Computed values

PBEsol predicts that a neutral Sn-on-S antisite (site 5 of 9) in Sn8Ge2S9Se (space group P1) (40-atom cell) has an average displacement of first-nearest-neighbor atoms away from the defect site of 0.062 Å and a maximum host-atom displacement of 0.249 Å.
r²SCAN+SOC predicts that the (001) face of PdRa2O3 (space group Immm, no. 71) (t_film = 6.7 Å) has an ionization potential of 2.03 eV.
PET-OMAD-S+D3(BJ) (machine-learned potential) gives ZrSe2Cl2 (space group C2/m, no. 12) an incompressibility of 33 GPa.
PBEsol predicts that Al7Rh8Sb (space group I4/mmm, no. 139) (two solute atoms near each other) has an electronic density of states near the Fermi level (within about 0.4 eV) of 0.358 states/eV per atom.
MACE-MPA-0 (machine-learned potential) predicts that MgCdZn2SeS3 (space group Cm) has a Voigt–Reuss–Hill shear modulus of 21.94 GPa, a VRH-averaged elastic modulus E of 58.21 GPa, a max. Γ phonon freq. (computed cell) of 347.1 cm-1, an enthalpy of mixing ΔH_mix from the R3m end members MgCdZn2S4 and MgCdZn2Se4 of 21.76 meV per atom, a Poisson's ratio (Voigt–Reuss–Hill average) of 0.327 and a polycrystalline P-wave velocity of 4.650 km/s.
PBEsol gives the (110) surface of Ir2Co3 (space group I4/mmm) (5.6 Å film) a mean NN distance of 2.414 Å, a height difference between the highest and lowest nuclei in the film of 3.656 Å and a shortest interatomic contact of 2.337 Å.
PBEsol gives the (10-10) face of Co3Ti2Ge (space group P63/mmc, no. 194) (t_film = 8.3 Å) a work function of 4.24 eV.
SevenNet-0 (machine-learned potential) predicts that VPtB (space group Cmcm) has a Voigt–Reuss–Hill shear modulus of 62.83 GPa, a VRH-averaged elastic modulus E of 175.7 GPa, a Poisson's ratio (Voigt–Reuss–Hill average) of 0.398, a polycrystalline P-wave velocity of 5.473 km/s, a transverse elastic wave velocity in the polycrystal of 2.254 km/s and a Debye temperature from elastic constants of 336.5 K.
PET-OMat-S (machine-learned potential) predicts that NiZr2AsP (space group P63/mmc, no. 194) has a mean atomic volume of 17.0 Å3/atom.
HSE12 predicts that CeAl (space group Cmcm) has a total magnetic moment per atom of 0.51 μB per atom. Experimentally, it has a saturation moment per atom of 0.8 μB (in a saturating field, 2 K, magnetisation at 140 kOe).
PBEsol predicts that a (101) film of GdCo2B2 (about 10 Å thick) has a work function of 4.85 eV.
r²SCAN+D3(BJ) predicts that Pt3TaSe8 (space group P-3m1, no. 164) has an electronic density of states near the Fermi level (within about 0.4 eV) of 0.221 states/eV per atom.